Simulation summary

zinc gallium selenide (No. 111)
functional: DFT-r2SCAN
volume: 24.0 Å³/atom

Bi₃Pd₄SbSr₂ (No. 115)
functional: r2SCAN+rVV10
volume: 24.7 Å³/atom

CrMn₂Na₂O₆ (No. 5)
functional: r2SCAN+U
volume: 11.1 Å³/atom

In₃MnO₆ (No. 148)
functional: r2SCAN+U
volume: 12.5 Å³/atom

F₇K₃Pt (No. 127)
functional: DFT-r2SCAN
volume: 16.1 Å³/atom

Rh₂YZn₁₀ (No. 69)
functional: DFT-r2SCAN
volume: 15.4 Å³/atom

Au₃Ba₃O (No. 12)
functional: DFT-r2SCAN
volume: 30.4 Å³/atom

Cl₆Li₂Pu (No. 136)
functional: DFT-r2SCAN
volume: 24.2 Å³/atom

Al₅Si₆Y₄ (No. 36)
functional: DFT-r2SCAN
volume: 19.8 Å³/atom

NpO₈PbY₂ (No. 65)
functional: DFT-r2SCAN
volume: 14.5 Å³/atom

AuSnY₂ (No. 38)
functional: DFT-r2SCAN
volume: 26.0 Å³/atom

Nb₇Te₁₂ (No. 12)
functional: r2SCAN+rVV10
volume: 26.3 Å³/atom

Bi₂FeO₆Sn (No. 14)
functional: r2SCAN+U
volume: 13.0 Å³/atom

Al₂Co₂Y (No. 139)
functional: DFT-r2SCAN
volume: 16.1 Å³/atom

Br₆IrLiNa₂ (No. 146)
functional: r2SCAN+rVV10
volume: 26.7 Å³/atom

AgClF (No. 15)
functional: DFT-r2SCAN
volume: 20.1 Å³/atom

Nb3GaSi (Cmmm)
functional: DFT-r2SCAN
volume: 16.3 Å³/atom

MoTaTe₄ (No. 31)
functional: r2SCAN+rVV10
volume: 26.1 Å³/atom

Bi₃S₆Sb (No. 36)
functional: r2SCAN+rVV10
volume: 26.2 Å³/atom

Zr4N (Cmce)
functional: DFT-r2SCAN
volume: 19.5 Å³/atom

Ru₆TiV₅ (No. 71)
functional: DFT-r2SCAN
volume: 13.6 Å³/atom

AmI₂S₂ (No. 2)
functional: r2SCAN+rVV10
volume: 33.5 Å³/atom

MgMnP (No. 62)
functional: DFT-r2SCAN
volume: 15.3 Å³/atom

Sc2Ir (Pnma)
functional: DFT-r2SCAN
volume: 19.9 Å³/atom

Mn4CuAl5 (P4/mmm)
functional: DFT-r2SCAN
volume: 13.7 Å³/atom

Ga₄NiPdY₂ (No. 38)
functional: DFT-r2SCAN
volume: 17.7 Å³/atom

MgO₁₀Pa₄ (No. 87)
functional: DFT-r2SCAN
volume: 12.9 Å³/atom

Br₃FeLi (No. 40)
functional: r2SCAN+U+rVV10
volume: 24.2 Å³/atom

H₄LuNi (No. 63)
functional: DFT-r2SCAN
volume: 7.7 Å³/atom

CaP₂Pd₅Y (No. 123)
functional: DFT-r2SCAN
volume: 16.7 Å³/atom

Ce₂K₃PuSe₆ (No. 12)
functional: r2SCAN+rVV10
volume: 30.8 Å³/atom

amarantite Fe₂O(SO₄)₂·7H₂O
functional: r2SCAN+U+rVV10
volume: 9.5 Å³/atom
measured: volume = 10.00 Å³/atom (diffraction)